First-principles data

Within r²SCAN+rVV10, layered hexagonal (held flat) AlN with Mg on 25% of the cation sites and Hf on 25% of the cation sites, with the dopants filling adjacent basal planes in turn (fully relaxed Al24Mg12Hf12N48 supercell) (remark: not checked against measurements) is found to have a cell parameter a of 3.533 Å and a c-axis lattice parameter of 4.246 Å.
layered-hexagonal AlN (constrained flat) with O at a 6.25% anion-site fraction and cation vacancies at a 2.08% cation-site fraction for charge balance (clamped to the wurtzite phase's (0001) plane at -1% biaxial strain, Al47N45O3 cell) was studied in r²SCAN+rVV10 (remark: not checked against measurements), where its cell parameter a equals 3.073 Å and its c-axis lattice parameter equals 4.436 Å.
NiGe in Pnma (isotypic with MnP, axes chosen so that b < a < c) was studied in DFT (r2SCAN), where its unit-cell edge length a equals 5.311 Å, its b-axis length equals 3.453 Å and its c-axis lattice parameter equals 5.795 Å. Experiment gives it a = 5.381, b = 3.428, c = 5.811 Å (diffraction, on the paper's own axes).
Within r²SCAN+rVV10, In-La co-doped wurtzite AlN with 16.7% In and 16.7% La on the cation sites (zero pressure, one Al32In8La8N48 SQS) (remark: not checked against measurements) is found to have a cell parameter a of 3.312 Å and a c-axis lattice parameter of 5.303 Å.
ZnO in P6_3mc (WZ structure, constant hydrostatic P = 4 GPa) was studied in RPBE, where its unit-cell edge length a equals 3.285 Å and its c-axis lattice parameter equals 5.297 Å.
B1-phase GaN with Mg occupying 16.7% and Ta occupying 8.33% of cation sites (zero pressure, one Ga36Mg8Ta4N48 SQS) was studied in DFT-PBEsol (remark: not checked against measurements), where its cell parameter a equals 4.268 Å.
Ga-La codoped zincblende AlN with 16.7% and 16.7% of the cations replaced, respectively (zero pressure, one Al32Ga8La8N48 SQS) was studied in DFT (LDA) (remark: not checked against measurements), where its cell parameter a equals 4.540 Å.
Within hybrid DFT (HSE06), Hf0.5Zr0.5O2 (orthorhombic, Pca21, polar) with 1.56% of the anions replaced by Se (zero pressure, one Hf16Zr16O63Se SQS) (remark: not checked against measurements) is found to have a cell parameter a of 5.270 Å, a b-axis length of 5.077 Å and a c-axis lattice parameter of 5.098 Å.
Within r²SCAN+rVV10, Be-Zr co-doped wurtzite GaN with 4.17% Be and 4.17% Zr on the cation sites (zero pressure, one Ga44Be2Zr2N48 SQS) (remark: not checked against measurements) is found to have a cell parameter a of 3.181 Å and a c-axis lattice parameter of 5.165 Å.
oxygen-deficient In-doped rutile TiO2 (2 Ti-site In and 1 O vacancy in 16 f.u.) (minimum-energy configuration among those examined, no residual stress, sp. gr. P1, rutile parent-cell axes (a ≤ b)) was studied in DFT (LDA) (remark: not checked against measurements; the rutile cell can't hold a distortion that may lower it), where its lattice parameter along the a axis equals 4.583 Å, its cell length b equals 4.599 Å, its c-axis lattice constant equals 2.980 Å, its V/f.u. equals 31.38 Å3 and its max. cell-angle deviation from 90° equals 1.6 degrees.
Within DFT (r2SCAN), h-BN-like AlN with 8.33% Y substitution on the cation sublattice, layers constrained to be planar (epitaxially strained to the (0001) plane of the wurtzite phase at +3% biaxial strain, single Al44Y4N48 SQS) (remark: not checked against measurements) is found to have a cell parameter a of 3.265 Å and a c-axis lattice parameter of 4.369 Å.
Within DFT-PBEsol, Cu3Sn in Pmmn (D0a structure, cell setting with b the shortest and a the longest axis) is found to have a unit-cell edge length a of 5.437 Å, a b-axis length of 4.263 Å and a c-axis lattice parameter of 4.765 Å. In experiments on it, a = 4.32, b = 5.49, c = 4.74 Å (diffraction, on the paper's own axes).
zinc blende Al0.67Sc0.33N with Mg on 2.08% of the cation sites and Si on 2.08% of the cation sites (stress-free, one quasi-random Al30Sc16SiMgN48 cell) was studied in DFT-PBEsol (remark: not checked against measurements), where its cell parameter a equals 4.534 Å.